Simulation summary

MACE-MPA-0 (machine-learned potential) gives Ti3Co3Ge2Si [P-6] an elastic constant C44 of 106.7 GPa.
PET-OMat-S (machine-learned potential) predicts that C8 Si7 Sn1 [No. 156] has an elastic constant C44 of 118.1 GPa.
PET-MAD-S 1.6 (machine-learned potential) predicts that C1 N4 Nb5 [No. 166] has an elastic constant C44 of 144.3 GPa, a Poisson's ratio (Hill average) of 0.352, a longitudinal speed of sound in a polycrystal of 6.968 km/s, a transverse speed of sound in a polycrystal of 3.329 km/s and an elastic Debye temperature of 501.3 K.
SevenNet-l3i5 (machine-learned potential) predicts that Li1 Na1 O6 Ta2 [No. 146] has an elastic constant C44 of 58.24 GPa, a Poisson's ratio (Hill average) of 0.241, a longitudinal speed of sound in a polycrystal of 5.250 km/s, a transverse speed of sound in a polycrystal of 3.068 km/s and an elastic Debye temperature of 446.2 K.
MACE-MPA-0 (machine-learned potential) gives Nd1 O3 Y1 [No. 156] an elastic constant C44 of 69.62 GPa, a Poisson's ratio (Hill average) of 0.390, a longitudinal speed of sound in a polycrystal of 5.216 km/s, a transverse speed of sound in a polycrystal of 2.215 km/s and an elastic Debye temperature of 303.6 K.
MACE-MPA-0 (machine-learned potential) predicts that Cd2 Ge1 O6 Sn1 [No. 146] has an elastic constant C44 of 24.78 GPa, a Poisson's ratio (Hill average) of 0.353, a longitudinal speed of sound in a polycrystal of 5.338 km/s, a transverse speed of sound in a polycrystal of 2.544 km/s and an elastic Debye temperature of 365.2 K.
MACE-MPA-0 (machine-learned potential) predicts that Al1 Bi2 O6 Sc1 [No. 123] has an elastic constant C44 of 84.12 GPa, a Poisson's ratio (Hill average) of 0.272, a longitudinal speed of sound in a polycrystal of 5.912 km/s, a transverse speed of sound in a polycrystal of 3.309 km/s and an elastic Debye temperature of 475.3 K.
MACE-MPA-0 (machine-learned potential) predicts that YAlInN3 [P3m1] has an elastic constant C44 of 68.11 GPa, a Poisson's ratio (Hill average) of 0.320, a longitudinal speed of sound in a polycrystal of 6.413 km/s, a transverse speed of sound in a polycrystal of 3.301 km/s and an elastic Debye temperature of 479.5 K.
MACE-MPA-0 (machine-learned potential) predicts that Sc6VTe2 [P-62m] has an elastic constant C44 of 43.64 GPa, a Poisson's ratio (Hill average) of 0.302, a longitudinal speed of sound in a polycrystal of 4.557 km/s, a transverse speed of sound in a polycrystal of 2.425 km/s and an elastic Debye temperature of 286.0 K.
PBE gives Ge1 Mg4 Si1 [No. 123] an elastic constant C44 of 43.25 GPa, a Poisson's ratio (Hill average) of 0.174, a longitudinal speed of sound in a polycrystal of 6.716 km/s, a transverse speed of sound in a polycrystal of 4.220 km/s and an elastic Debye temperature of 492.9 K.
MACE-MPA-0 (machine-learned potential) gives Mg2Zn3Se5 [R3m] an elastic constant C44 of 17.74 GPa, a Poisson's ratio (Hill average) of 0.318, a longitudinal speed of sound in a polycrystal of 4.359 km/s, a transverse speed of sound in a polycrystal of 2.250 km/s and an elastic Debye temperature of 256.0 K.
PET-MAD-S 1.6 (machine-learned potential) predicts that silver indium telluride [No. 122] has an elastic constant C44 of 16.16 GPa, a Poisson's ratio (Hill average) of 0.378, a longitudinal speed of sound in a polycrystal of 3.068 km/s, a transverse speed of sound in a polycrystal of 1.361 km/s and an elastic Debye temperature of 141.1 K. In experiments on AgInTe2 (I-42d), the longitudinal speed of sound is 3.159 km/s (diamond-like, ceramic, ultrasonic resonance interference), the transverse speed of sound is 1.5 km/s (at room temperature, by ultrasonic pulse-echo, on a polycrystal) and the Debye temperature is 156 K (chalcopyrite, calorimetric, 0 K value, low-temperature specific heat).